1. half-Heusler NaZnSb (F-43m): HSE06 V/N 23 A^3/atom; vs lab value: NaZnSb (P4/nmm): volume 24.61 Å³/atom (diffraction)
2. IrAgZn4Si2 (P-6m2): r2SCAN V/N 15 A^3/atom
3. Y2La4Pd3Pt3 (I4/mmm): PET-MAD-S 1.6 (machine-learned potential) compression modulus 87 GPa
4. SnPb5S6 (P-31m): LDA V/N 25 A^3/atom
5. BaCa2MgO (P4/mmm): r2SCAN (remark: without LO-TO splitting) maximum zone-center phonon frequency (no LO-TO splitting) 239 cm^-1
6. CaRu2S4O2 (C2): MACE-MPA-0 (machine-learned potential) V/N 17 A^3/atom
7. TaReS2Se2 (P3m1): optB88-vdW V/N 20 A^3/atom
8. Ge5C3 (Cm), biaxial ε∥ = +1%, (001) plane: r2SCAN computed energy band gap 0.0 eV